{"compound": "tetragonal In2CTe", "space_group": "I-42d", "method": "r²SCAN", "magnetic moment [μB per atom]": 0.00}
{"compound": "tetragonal dihafnium nitride", "space_group": "P4_2/mnm", "method": "r²SCAN", "magnetic moment [μB per atom]": 0.00}
{"compound": "As2Te3", "space_group": "Pnma", "method": "r2SCAN+rVV10", "magnetic moment [μB per atom]": 0.00}
{"compound": "monoclinic K3TiS3", "space_group": "C2/m", "method": "r2SCAN+rVV10", "magnetic moment [μB per atom]": 0.00}
{"compound": "orthorhombic NaGd2Te3", "space_group": "Immm", "method": "r²SCAN", "magnetic moment [μB per atom]": 0.00}
{"compound": "cubic terbium tin oxide", "space_group": "Fd-3m", "method": "r2SCANh", "remark": "4f moments left out", "magnetic moment [μB per atom]": 0.00, "experiment": "net moment 0.4 μB/atom (the net moment of a non-collinear order, at 0.1 K, by neutron diffraction, on a powder)"}
{"compound": "Ca2Ga2S5", "space_group": "Pbca", "method": "r²SCAN", "magnetic moment [μB per atom]": 0.00}
{"compound": "MgHg", "space_group": "Pm-3m", "method": "r²SCAN", "magnetic moment [μB per atom]": 0.00}
{"compound": "monoclinic niobium sesquioxide", "space_group": "C2/c", "method": "HSE06", "magnetic moment [μB per atom]": 0.00}
{"compound": "monoclinic YIn3N4", "space_group": "Cm", "method": "r²SCAN", "magnetic moment [μB per atom]": 0.00}
{"compound": "rhombohedral TlLuS2", "space_group": "R-3m", "method": "r2SCAN+rVV10", "magnetic moment [μB per atom]": 0.00}
{"compound": "tetragonal SrHo2PdO5", "space_group": "P4/mbm", "method": "r²SCAN", "remark": "4f moments left out", "magnetic moment [μB per atom]": 0.00}
{"compound": "orthorhombic diphosphorus trisulfide", "space_group": "Pnma", "method": "HSE06+D3", "magnetic moment [μB per atom]": 0.00}
{"compound": "tetragonal MnPa4O10", "space_group": "I4/m", "method": "r2SCAN+U", "remark": "the magnetic order is undecided", "magnetic moment [μB per atom]": 0.20}
{"compound": "tetragonal Nb3P2", "space_group": "P4/m", "method": "r2SCAN+rVV10", "magnetic moment [μB per atom]": 0.00}
{"compound": "ZrNiCuZn", "space_group": "F-43m", "method": "r²SCAN", "magnetic moment [μB per atom]": 0.00}